| formula | symmetry | theory | V/N [Å³/atom] | experiment |
|---|---|---|---|---|
| Cs₂Y₂S₃Te | P3m1 | PBEsol | 30.0 | - |
| Sc5Al3N8 | P4mm | PBEsol | 10.2 | - |
| In₅GaAs₂Sb₄ | P3m1 | r²SCAN | 32.0 | - |
| Sb₂S₃ | P2₁/c | r2SCAN+D3(BJ) | 26.1 | Sb2S3 (Pnma): volume = 24.16 Å³/atom (diffraction) |